DFT results

We ran PET-OMat-S (machine-learned potential) on A15 Nb3Ge in Pm-3n (+3% uniaxial strain along [001]) and found that its mean atomic volume is 17.5 Å³/atom. Measurements on unstrained Nb3Ge (Pm-3n) find a volume of 17.25 Å³/atom (diffraction).

When Pd3Zn in Pm-3m (-0.75% biaxial strain in the (001) plane) is calculated with LDA, the DOS within ~0.2 eV of E_F is 0.984 states/eV per atom, the mean Fermi velocity ⟨v_F⟩ is 3.745 10⁵ m/s, the strain energy is 0.703 meV atom⁻¹ and the average in-plane stress (tensile positive) is -1.010 GPa.

When Cs2RbTlF4 in P2/m is calculated with HSE12s, the average electron effective mass is 0.61 m_e.

We ran r2SCAN on Y3CuNi2 in P4/mmm, No. 123 and found that its E_f is -0.30 eV per atom.

We ran N12 on Zn4SeTe3 in Pmm2 and found that its average electron effective mass is 0.09 m_e.

We ran GW (G0W0 from r²SCAN) on MgTe in P4_2/mnm, No. 136 and found that its calculated lowest direct band-gap energy E_dir is 4.057 eV. In the lab, MgTe (F-43m) shows a band gap of 3.6 eV.

We ran LDA on WMoPtNi in Pmmm, No. 47 and found that its E_f is -0.14 eV per atom.

We ran SevenNet-l3i5 (machine-learned potential) on Ba2TiMnSe6 in P-3m1, No. 164 ((0001)-plane biaxial strain: +2.25%, cell clamped out of plane) (remark: not the ground state; without LO-TO splitting) and found that its highest optical phonon frequency at Γ is 259 cm-1.